Calculated properties

ordered MoSe0.5S1.5 [P3m1] by r2SCAN+rVV10 => theoretical band gap 0.80 eV; vs expt.: MoSe0.5S1.5 (alloy, P63/mmc): optical gap 1.79 eV (1 layer, photoluminescence)
Hf2N2S [Immm] by an optimally tuned hybrid with spin-orbit coupling => theoretical band gap 3.17 eV
Ni6AlSi [P4/mmm] by r²SCAN => theoretical band gap 0.00 eV
Sc2CuSe [Pnma] by HSE => theoretical band gap 0.00 eV
Ca3Al2O6 [R-3m] by HSE => theoretical band gap 4.70 eV
SrMg3SiN4 [I41/a] by HSE => theoretical band gap 3.80 eV; vs expt.: band gap 3.9 eV (approximate)
α-SnS [Pnma] by HSE => theoretical band gap 1.11 eV; vs expt.: band gap 1.07 eV (orthorhombic, ceramic)
Zr2O(AsO4)2 [C2/m] by r²SCAN => theoretical band gap 5.14 eV
ScCrO4 [Cmm2] by r2SCAN+U => theoretical band gap 0.27 eV
In6IrO12 [R-3] by r²SCAN => theoretical band gap 0.85 eV
YGeTe4 [Cmc21] by HSE => theoretical band gap 0.00 eV
GdSnTe [P4/nmm] by HSE => theoretical band gap 0.00 eV
Y4Zn3In [R-3m] by r²SCAN => theoretical band gap 0.00 eV
orthorhombic gadolinium aluminate by HSE => theoretical band gap 6.83 eV; vs expt.: optical gap 7.08 eV (host exciton energy)
BiScO3 [C2/c] by r2SCANh => theoretical band gap 3.95 eV
Mn2ScO6 [P42/mnm] by HSE => theoretical band gap 0.25 eV
SrMg2Sb2 [P-3m1] by DD-RSH-CAM with spin-orbit coupling => theoretical band gap 1.39 eV
monazite lanthanum phosphate by DD-r2SCANH with spin-orbit coupling => theoretical band gap 9.21 eV; vs expt.: band gap 8.7 eV
bismuth metasilicate [Cmc21] by r2SCANh => theoretical band gap 4.04 eV
zircon-type LuVO4 [I41/amd] by r2SCANh => theoretical band gap 4.25 eV; vs expt.: band gap 3.79 eV (normal-incidence reflectance maximum)
In2Se5 [C2/m] by HSE => theoretical band gap 1.44 eV
LiRa3Ti5Ta3O21 [Cmc21] by HSE => theoretical band gap 3.79 eV
CaAlO(BO3) [Ccc2] by HSE => theoretical band gap 6.59 eV
Mg2Ge2As3P [C2] by r2SCANh => theoretical band gap 1.97 eV